First-principles data

* Sb<sub>4</sub>TeSe<sub>5</sub> (space group Cm, No. 8): AM05 (remark: doubtful: it includes the strain energy of another functional's geometry) formation energy -0.24 eV per atom
* TiPdAs (space group P-62m, No. 189): r2SCAN meta-GGA density 8.057 g/cm³, mean distance to the nearest neighbour 2.530 Å, lattice constant a 6.550 Å, lattice constant c 3.814 Å, mean distance from the Pd site to its 4 nearest neighbours 2.508 Å
* Sr2Ag3In (space group Cm), at 1 GPa: r2SCAN meta-GGA lattice constant a 11.04 Å, lattice constant b 4.897 Å, lattice constant c 7.776 Å, density 6.529 g/cm³, mean distance to the nearest neighbour 2.982 Å, shortest distance from Ag to its first shell of neighbours 2.815 Å
* Pb5Se4Te (space group R-3m), at 4 GPa: r2SCAN meta-GGA (remark: without LO-TO splitting) highest zone-center phonon frequency 160 cm⁻¹
* L12 TiAl3 (space group Pm-3m), +4.5% shear strain between [110] and [001]: PBEsol+DMFT largest lasting moment of a d shell in the paramagnet 0.158 μB, largest instantaneous moment of a d shell 1.656 μB, mass enhancement of the quasiparticles 1.129
* LiZrSe<sub>2</sub> (space group P-3m1, No. 164), -1.5% uniaxial strain along [0001]: WC calculated band gap 0.00 eV
* Mg<sub>4</sub>Pt<sub>2</sub>InAl (space group P-6m2, No. 187): DFT-LDA density of states within about 0.2 eV of the Fermi level 0.312 states/eV per atom
* CdZn<sub>3</sub>W<sub>4</sub>O<sub>16</sub> (space group P2, No. 3): AM05 (remark: doubtful: it includes the strain energy of another functional's geometry) formation energy -2.03 eV per atom
* NiCu2Al (space group P4/mmm), on the lattice of TiCu2Al: r2SCAN meta-GGA density of states within about 0.2 eV of the Fermi level 0.456 states/eV per atom, mean Fermi velocity 5.462 10⁵ m/s, largest spin moment on one atom 0.000 μB, Drude plasma energy (mean over directions) 5.637 eV, Drude plasma energy (in the basal plane) 6.266 eV, Drude plasma energy (along c) 4.099 eV
* V2MoFe (space group Fm-3m): r2SCAN meta-GGA density 8.196 g/cm³, mean distance to the nearest neighbour 2.556 Å, lattice constant a 5.902 Å, mean distance from the Mo site to its 8 nearest neighbours 2.556 Å
* CaY<sub>2</sub>GeO<sub>6</sub> (space group R-3, No. 148): HSE06 hybrid DFT volume 12.6 Å³ per atom
* VInF<sub>3</sub> (space group Pm-3m, No. 221): r2SCAN meta-GGA calculated band gap 0.91 eV
* CaAuB (space group P-6m2, No. 187): r2SCAN+rVV10 volume 18.0 Å³ per atom
* Li<sub>2</sub>AuInCl<sub>6</sub> (space group R3, No. 146): DFT-LDA (remark: doubtful: it includes the strain energy of another functional's geometry) formation energy -1.32 eV per atom
* LiCuIn<sub>2</sub>Te<sub>4</sub> (space group I-4, No. 82): r2SCAN meta-GGA volume 31.7 Å³ per atom
* Zn<sub>4</sub>IrCu (space group I4/mmm, No. 139): r2SCAN meta-GGA density 8.788 g/cm³, mean distance to the nearest neighbour 2.524 Å, lattice constant a 6.087 Å, lattice constant c 5.277 Å, mean distance from the Zn site to its 15 nearest neighbours 3.179 Å
* titanium disulfide (space group R3m, No. 160): r2SCAN+D3(BJ) lowest optical phonon at the zone centre (negative if imaginary) 128.4 cm⁻¹
* L12 MnNi<sub>3</sub> (space group Pm-3m, No. 221), +2% uniaxial strain along [001]: PET-OMat-S (machine-learned potential) volume 11.3 Å³ per atom [expt.: unstrained MnNi3 (Pm-3m): volume = 11.60 Å³/atom (diffraction)]
* Sc<sub>2</sub>SeS (space group P6<sub>3</sub>/mmc, No. 194): r2SCAN meta-GGA density 4.411 g/cm³, mean distance to the nearest neighbour 2.614 Å, lattice constant a 3.722 Å, lattice constant c 12.61 Å, shortest distance from Sc to another atom 2.559 Å
* Rb<sub>2</sub>InAlS<sub>4</sub> (space group P2/m, No. 10): Hartree-Fock+SOC calculated smallest direct gap 9.470 eV
* Ta<sub>2</sub>WTiC<sub>2</sub> (space group Pm, No. 6): r2SCAN meta-GGA resistivity at 300 K 34.0 μΩ cm
* Cs<sub>2</sub>ZnF<sub>5</sub> (space group P4/mmm, No. 123), +2% biaxial strain in the (001) plane: HSE06 hybrid DFT (remark: without LO-TO splitting) highest zone-center phonon frequency 459 cm⁻¹
* TiPt2 (space group Cmcm): AM05 (remark: doubtful: it includes the strain energy of another functional's geometry) formation energy -0.87 eV per atom
* MgTi<sub>2</sub>C (space group R3m, No. 160): PET-OMat-S (machine-learned potential) volume 15.5 Å³ per atom